[r²SCAN] V₆₄Al₃₁C₃₂Sb [P6̄m2]: average volume per atom = 11.8 Å³ per atom
[HSE06+D3] ZrSe₁₅O₃₂ [Cm]: average volume per atom = 14.3 Å³ per atom
[r2SCAN+rVV10] rubidium lead tribromide [Pnma]: average volume per atom = 34.6 Å³ per atom
[r²SCAN] YPtZn [Pnma]: average volume per atom = 19.4 Å³ per atom
[r²SCAN] Mg3N2 [Ia-3]: average volume per atom = 12.2 Å³ per atom
[r²SCAN] Ba₂PrSbO₆ [R3̄]: average volume per atom = 16.0 Å³ per atom
[r²SCAN] La₂TiN₃ [Immm]: average volume per atom = 15.8 Å³ per atom
[r²SCAN] Ba4Te3 [I-43d]: average volume per atom = 40.5 Å³ per atom
[r²SCAN] Ba₃In₂O₆ [I4/mmm]: average volume per atom = 17.4 Å³ per atom; vs experimental value: volume = 17.29 Å³/atom (diffraction)
[HSE] ScSbO₄ [Cmmm]: average volume per atom = 11.8 Å³ per atom
[r2SCANh] Sn24Ge7O37(SeO3) [P1]: average volume per atom = 16.8 Å³ per atom
[r²SCAN] ZnNi2O3(O2) [C2/m]: average volume per atom = 10.6 Å³ per atom
[r2SCAN+U] Ba₇CrTi₂₀O₃₆ [P1]: average volume per atom = 12.5 Å³ per atom
[r2SCAN+rVV10] In5SnSb3Te [C2221]: average volume per atom = 35.1 Å³ per atom
[r2SCAN+U] MgTi2O4 [I41/a]: average volume per atom = 11.2 Å³ per atom
[GGA-PBEsol] Sc₄As₃Te [Cmmm]: average volume per atom = 20.9 Å³ per atom